DFT results

orthorhombic ordered Si0.5Ge0.5O2 (space group Cmmm), Ti(Ge), under -2.25% of biaxial strain in the (001) plane ({001} on the underlying tetragonal axes), 1 in 4 / PBE0 / calculated widest gap near the Fermi level: 4.628 eV / calculated gap between filled and empty levels: 4.628 eV
Ga2NP (space group R3m), (11-20) surface, 7.0 Å film / vdW-DF-cx / ionization potential: 5.2 eV
orthorhombic GeSiC(010) surface (space group Imm2), 3.4 Å film / PBEsol / surface energy: 1.0 J/m²
tetragonal ordered Si0.75Ge0.25 (space group P-4m2) / LDA / volume: 20 Å³ per atom
monoclinic Ge2SiN4 (space group P21/m) / HSE06@PBE / calculated smallest direct gap: 4.318 eV
orthorhombic InAlAsSb (space group Pmm2), neutral Sb(Al), 32-atom cell, from the pure elements / PBE (remark: doubtful) / defect formation energy: 1.5 eV
trigonal ordered Cd0.5Hg0.5Se(11-20) surface (space group P3m1), 8.8 Å film / LDA / electron affinity: 4.9 eV
monoclinic SrMn2O4 (space group C2/c) / r²SCAN / largest spin moment on one atom: 3.121 μB
orthorhombic In3PAs2 (space group Imm2) / LDA / lattice constant a: 4.208 Å / lattice constant b: 12.62 Å / lattice constant c: 5.943 Å / density: 5.527 g/cm³ / mean distance to the nearest neighbour: 2.549 Å / shortest distance between two atoms: 2.522 Å
diamond cubic Si (space group Fd-3m) / PW91 / shear modulus (Hill average): 62.73 GPa / Young's modulus (Hill average): 152.4 GPa / elastic constant C11: 153.5 GPa / elastic constant C12: 56.69 GPa / elastic constant C44: 74.63 GPa / Poisson's ratio (Hill average): 0.214 [measured: shear modulus 66.6 GPa (isotropic aggregate from single-crystal data), Young's modulus 161 GPa (polycrystal), C11 165.7 GPa (cubic, single crystal), C12 64 GPa (cubic, single crystal, 298 K, adiabatic), C44 79.6 GPa (diamond, single crystal, pure), Poisson's ratio 0.22 (diamond, single crystal)]
hexagonal WMo2C3 (space group P-6m2), neutral H(i), 24-atom cell / PBEsol / density of states within about 0.4 eV of the Fermi level: 0.167 states/eV per atom
cubic CsKAgSbCl6 (space group F-43m) / PET-OMat-S (machine-learned potential) / highest zone-centre vibration of the computed cell: 261.0 cm⁻¹
Ge2Si3C3Sn2 (space group R3m) / PBE / density of states within about 0.4 eV of the Fermi level: 0.106 states/eV per atom
orthorhombic AuGa(100) surface (space group Pnma), 15.5 Å film / LDA / density of states within about 0.2 eV of the Fermi level: 0.335 states/eV per atom
orthorhombic ordered Mg0.25Zn0.75O (space group Pmm2), N(O) (next to 2 Mg and 2 Zn), 25% N / LDA+U (remark: doubtful) / calculated widest gap near the Fermi level: 1.245 eV [measured: Mg0.25Zn0.75O (alloy, wurtzite, P63mc): band gap 3.8 eV (film, 300 K, optical absorption)]
cubic Sc4Pd3PtSb4 (space group P-43m) / HSE06 / calculated band gap: 0.4 eV